When ordered Al0.625Ga0.375N [No. 21] (+1.5% [100] uniaxial strain) is calculated with LDA (remark: doubtful), the directionally averaged hole effective mass (harmonic mean) is 0.766 mₑ.
When Pt3Rh [No. 221] (under biaxial strain of +1.2% in the (001) plane) is calculated with r²SCAN, the density is 19.01 g/cm^3, the average nearest-neighbor distance ⟨d_NN⟩ is 2.758 Å, the shortest bond length from Pt to its first coordination sphere is 2.758 Å, the d_max from Pt to its first coordination shell is 2.795 Å and the strain perpendicular to the (001) plane is -1.515 %.
When SnTaSi6C4Ge4 [No. 38] is calculated with GFN1-xTB (tight binding), the volume per atom is 16 A^3/atom.
When Kr [No. 194] (at a pressure of 8 GPa) is calculated with B3PW91, the computed direct band gap is 9.604 eV. Measurements on Kr (Fm-3m) at ambient pressure find a band gap of 11.6 eV (exciton series limit in absorption and reflection).
We ran mBEEF on CdI3 [No. 5] (ε_biax = +2.4% in the (100) plane, all other strains zero) and found that its directionally averaged hole effective mass (harmonic mean) is 1.823 mₑ and its median optical transition energy E_med is 5.329 eV.
When AlLuB2O6 [No. 148] (under biaxial strain of +2.4% in the (0001) plane) is calculated with HSE06, the strain perpendicular to the (0001) plane is -2.055 %.
We ran PBEsol on Ag4Cd4Bi [I4/mmm] and found that its D(E) averaged from about 0.2 eV below to about 0.2 eV above E_F is 0.277 states/eV per atom.
We ran HSE06 on MnNi5 [P-62m] (-1.5% biaxial strain in the (0001) plane) and found that its D(E) averaged from about 0.2 eV below to about 0.2 eV above E_F is 0.369 states/eV per atom, its spin polarization near E_F is -38.35 % and its largest local magnetic moment (spin contribution) is 4.006 μB.
When Hf2NbCr3N6 [No. 156] is calculated with PBEsol, the D(E) averaged from about 0.4 eV below to about 0.4 eV above E_F is 0.402 states/eV per atom, the spin polarization near E_F is 14.17 % and the largest local magnetic moment (spin contribution) is 2.424 μB.
When CuZn2Y2 [No. 12] is calculated with PBEsol+SOC, the computed band-gap energy is 0.0 eV.
When FeSi2 [Fm-3m] is calculated with r²SCAN, the volume per atom is 13 A^3/atom. When FeSi2 (P4/mmm) is measured, the volume is 12.88 Å³/atom (diffraction).
We ran vdW-DF-C09 on PdCaP [No. 194] and found that its D(E) averaged from about 0.2 eV below to about 0.2 eV above E_F is 0.618 states/eV per atom.
We ran LDA on Au5AlP [No. 123] and found that its D(E) averaged from about 0.2 eV below to about 0.2 eV above E_F is 0.349 states/eV per atom.
When SnCo2Pt5 [No. 139] (lattice fixed to that of Ni5Co2Sn) is calculated with HSE06, the D(E) averaged from about 0.2 eV below to about 0.2 eV above E_F is 0.254 states/eV per atom, the spin polarization near E_F is 3.21 % and the largest local magnetic moment (spin contribution) is 2.084 μB.
We ran PBEsol on Hf3ZrO8 [Cmmm] and found that its volume per atom is 11 A^3/atom.
When ordered Cs1.5Rb1.5Bi [No. 156] (under biaxial strain of -1.6% in the (0001) plane) is calculated with r²SCAN, the strain energy E_s is 2.333 meV per atom and the average of the two in-plane principal stresses (tension taken as positive) is -0.413 GPa.
We ran HLE17 on GeH3Cl [No. 36] (at a pressure of 1 GPa) and found that its m_e* is 0.69 mₑ.
When TlLaS2 [No. 166] is calculated with HSE06@PBE, the computed band-gap energy is 2.7 eV.
We ran rVV10 on C4H6O2Se2 [No. 2] (lattice fixed to that of C4H6O2S2) and found that its directionally averaged hole effective mass (harmonic mean) is 2.171 mₑ.
We ran PBEsol on InAuPd [No. 107] (-0.75% [001] uniaxial strain) and found that its D(E) averaged from about 0.2 eV below to about 0.2 eV above E_F is 0.355 states/eV per atom, its ⟨v_F⟩ is 10.44 10⁵ m/s, its strain energy E_s is 0.008 meV per atom and its tension-positive uniaxial stress is -0.155 GPa.
When MgZnCe [No. 194] is calculated with PBEsol+SOC, the computed band-gap energy is 0.0 eV.
When TiNbO4 [C2/m] is calculated with LDA, the D(E) averaged from about 0.4 eV below to about 0.4 eV above E_F is 0.563 states/eV per atom.
We ran LDA on Ga2ZnAu [No. 63] (remark: doubtful: it includes the strain energy of another functional's geometry) and found that its ΔH_f is -0.1 eV per atom.
When VSn2S3Te3 [No. 156] is calculated with r2SCAN+rVV10, the computed band-gap energy is 0.0 eV.
When CS2 [No. 136] (ε_biax = +2.25% in the (001) plane, all other strains zero) is calculated with vdW-DF, the m_e* is 1.77 mₑ.
When PtCo [No. 51] (at a pressure of 20 GPa) is calculated with HSE06, the volume per atom is 13 A^3/atom. In experiments on PtCo (P4/mmm) at ambient pressure, the volume is 13.34 Å³/atom (diffraction).
We ran HSE06 on Pt2GeSi2 [P63/mmc] and found that its computed band-gap energy is 0.0 eV.
We ran rev-vdW-DF2 on NiMn2O8 [No. 147] (UUD spin structure) and found that its net spin moment is 0.1 μB per atom.
When Nb4TiC4 [No. 87] is calculated with TPSS, the computed band-gap energy is 0.0 eV.
We ran GW (G0W0@LDA) on ZrSrTeO6 [No. 149] and found that its computed direct band gap is 5.085 eV.
When Zr4LiC2Bi [No. 187] is calculated with SOGGA (remark: doubtful: it includes the strain energy of another functional's geometry), the ΔH_f is -0.5 eV per atom.
When AuAg2K3As2 [No. 12] is calculated with r²SCAN, the directionally averaged hole effective mass (harmonic mean) is 0.481 mₑ.